Within r²SCAN+D4, monoclinic AuSe [#12] is found to have an atomic volume of 26.6 Å3/atom. In experiments on AuSe (C2/m), the volume is 23.11 Å³/atom (diffraction). tetragonal PaON [#129] was studied in r2SCAN, where its atomic volume equals 13.2 Å3/atom. tetragonal BaIr₂SiP [#107] was studied in r2SCAN, where its atomic volume equals 20.6 Å3/atom. triclinic Na₄Mg₃Sb₂O₁₀ [#1] was studied in r2SCAN, where its atomic volume equals 11.8 Å3/atom.